Calculated properties

MoNbN2 (P-6m2), at 7.5 GPa by MACE-MPA-0 (machine-learned potential) (remark: without LO-TO splitting) → top zone-centre optical mode 573 cm-1
AlInO3 (R3m) by PBE+D3(BJ) (remark: without LO-TO splitting) → top zone-centre optical mode 646 cm-1
SnSi3C2Ge2 (P3m1) by PET-MAD-S 1.6 (machine-learned potential) (remark: without LO-TO splitting) → top zone-centre optical mode 806 cm-1
Zn3MgO4 (P3m1), under uniaxial strain of -3% in the [0001] direction, other dimensions fixed by DFT (PBEsol) (remark: without LO-TO splitting) → top zone-centre optical mode 596 cm-1
In2PAs (P-4m2), biaxial ε_∥ = +0.75%, (001) plane by DFT (PBEsol) (remark: without LO-TO splitting) → top zone-centre optical mode 296 cm-1
TiSrO3 (Amm2), at the lattice parameters of BaTiO3 by DFT (PBEsol) (remark: without LO-TO splitting) → top zone-centre optical mode 549 cm-1 [expt.: unstrained TiSrO3 (cubic perovskite, Pm-3m): highest zone-centre phonon 546 cm⁻¹ (earlier experimental reports)]
WNbS4 (P-6m2), biaxial ε_∥ = +3%, (0001) plane by GFN1-xTB (tight binding) (remark: without LO-TO splitting) → top zone-centre optical mode 413 cm-1
NbTaP2 (Imm2), biaxial ε_∥ = -3%, (010) plane by r2SCAN meta-GGA (remark: without LO-TO splitting) → top zone-centre optical mode 419 cm-1
rock-salt YSb (Fm-3m) by DFT (PBEsol) (remark: without LO-TO splitting) → top zone-centre optical mode 170 cm-1
Heusler VMn2Al (Fm-3m) by r2SCAN meta-GGA (remark: doubtful; without LO-TO splitting) → top zone-centre optical mode 332 cm-1
Al2CrMn (Fm-3m) by DFT-LDA (remark: without LO-TO splitting) → top zone-centre optical mode 350 cm-1
AuCs (Pm-3m), at the lattice parameters of RbAu by PBE+D3 (remark: without LO-TO splitting) → top zone-centre optical mode 78 cm-1
Ru2ScY4Mg (R-3m) by PET-OMat-S (machine-learned potential) (remark: without LO-TO splitting) → top zone-centre optical mode 251 cm-1
AlGa2SbAs2 (Cm) by PET-OMat-S (machine-learned potential) (remark: without LO-TO splitting) → top zone-centre optical mode 338 cm-1
AlYInN3 (P2_1) by PET-OMat-S+D3(BJ) (machine-learned potential) (remark: without LO-TO splitting) → top zone-centre optical mode 705 cm-1
CoAg (Cmmm) by DFT (PBE) (remark: without LO-TO splitting) → top zone-centre optical mode 210 cm-1
L12 Pt3Ni by EAM (force field) (remark: not the ground state; without LO-TO splitting) → top zone-centre optical mode 200 cm-1
W3TaS8 (Pmm2) by GFN1-xTB (tight binding) (remark: without LO-TO splitting) → top zone-centre optical mode 446 cm-1
Pb2HfZrO6 (P4/mmm) by DFT (PBEsol) (remark: without LO-TO splitting) → top zone-centre optical mode 758 cm-1
TiS2 (Pa-3) by DFT (PBEsol) (remark: without LO-TO splitting) → top zone-centre optical mode 321 cm-1
Ni8PtFe2Mn (Pmmm) by MACE-MPA-0 (machine-learned potential) (remark: without LO-TO splitting) → top zone-centre optical mode 260 cm-1
ZnO (F-43m) by r2SCAN meta-GGA (remark: doubtful; without LO-TO splitting) → top zone-centre optical mode 399 cm-1 [expt.: ZnO (P63mc): highest zone-centre phonon 551.7 cm⁻¹ (single crystal, 10 K, inelastic neutron scattering)]
2H-SiC, biaxial ε_∥ = +0.75%, (0001) plane by Vashishta (force field) (remark: without LO-TO splitting) → top zone-centre optical mode 1001 cm-1 [expt.: unstrained SiC (3C (zinc blende), F-43m): highest zone-centre phonon 797.5 cm⁻¹ (292 K, FTIR reflectance)]
AlCuPtNi (F-43m) by PET-OMat-S (machine-learned potential) (remark: without LO-TO splitting) → top zone-centre optical mode 281 cm-1
In3P2Sb (I-4m2) by PBE+D4 (remark: without LO-TO splitting) → top zone-centre optical mode 302 cm-1 [expt.: In3P2Sb (alloy, F-43m): highest zone-centre phonon 295 cm⁻¹ (film, room-temperature Raman scattering)]
AlSb (F-43m) by PET-MAD-S 1.6+D3(BJ) (machine-learned potential) (remark: without LO-TO splitting) → top zone-centre optical mode 310 cm-1 [expt.: highest zone-centre phonon 319 cm⁻¹ (infrared reststrahlen reflectivity)]
Nb2BiKO6 (Pmm2) by MACE-MPA-0 (machine-learned potential) (remark: without LO-TO splitting) → top zone-centre optical mode 477 cm-1
Al2SeS (P-6m2) by PBE+D3(BJ) (remark: without LO-TO splitting) → top zone-centre optical mode 484 cm-1
Ge7Si (P3m1), +3% biaxial strain in the (0001) plane by Tersoff (force field) (remark: without LO-TO splitting) → top zone-centre optical mode 410 cm-1
CdMgSe2 (P3m1), at the lattice parameters of MgCdS2 by DFT (PBEsol) (remark: without LO-TO splitting) → top zone-centre optical mode 345 cm-1
BiCuK2Br6 (Fm-3m), at 1 GPa by DFT (PBE) (remark: without LO-TO splitting) → top zone-centre optical mode 182 cm-1
MoWN2 (P3m1) by PET-OMAD-S (machine-learned potential) (remark: without LO-TO splitting) → top zone-centre optical mode 632 cm-1